DFT results

At the DFT-PBE level, HfLu2O5 [C2/c] shows an atomic volume of 13.9 Å3/atom.
At the r²SCAN+rVV10 level, BaH2BO3(OH) [P21] shows a mass per unit volume of 4.21 g/cm3, an E_hull (compound itself excluded from the hull) of 20 meV/atom and an E_coh per atom of 5.06 eV per atom.
According to DFT-r2SCAN, B6Li3Ti2 [P-6m2] has a heat of formation of -0.69 eV per atom.
In the lab, CaZnOS (P63mc) shows a band gap of 4.27 eV (powder, diffuse reflectance). According to DFT-HSE06, CaZnOS [P63mc] has a computed VBM–CBM gap of 4.11 eV.
At the r²SCANh level, Ra2AcTaO6 [P1] shows a computed VBM–CBM gap of 4.54 eV.
At the DFT-r2SCAN level, marcasite-type RuSb2 [Pnnm] shows a magnetic moment per atom of 0.00 μB/atom.
According to r²SCAN+rVV10, Pb2MgF6 [R3] has a heat of formation of -2.93 eV per atom.
At the r²SCAN+rVV10 level, CCe2N4 [P-3m1] shows an atomic volume of 15.0 Å3/atom.
At the r²SCAN+rVV10 level, Br2CsGeI [P4bm] shows an atomic volume of 35.7 Å3/atom.
At the DFT-r2SCAN level, Li6AsSeI [P63mc] shows a heat of formation of -1.11 eV per atom.
According to DFT-HSE06, I4MgNa2 [I-4] has a computed VBM–CBM gap of 4.68 eV.
Experimentally, Br6K2Os (Fm-3m) has a volume of 30.35 Å³/atom (diffraction). According to r²SCAN+rVV10, Br6K2Os [P21/c] has an atomic volume of 29.6 Å3/atom.
At the DFT-HSE06 level, InNaTe2 [I-42d] shows a computed VBM–CBM gap of 2.12 eV.
At the DFT-PBE level, BC4LiN4 [P-43m] shows a magnetic moment per atom of 0.00 μB/atom.
At the PBEsol+DMFT at 600 K, paramagnetic level, BeMnCl4 [Cmcm] (double counting: following, kelvin: 600) shows a DMFT band gap in the paramagnetic phase of 5.0 eV, a largest long-lived local moment along one axis in paramagnetic DMFT of 4.9 μ_B and a max. local √⟨m_z²⟩ (DMFT) of 4.88 μ_B.
At the DFT-r2SCAN level, AlCo3Mn2Th3 [Amm2] shows a magnetic moment per atom of 0.96 μB/atom.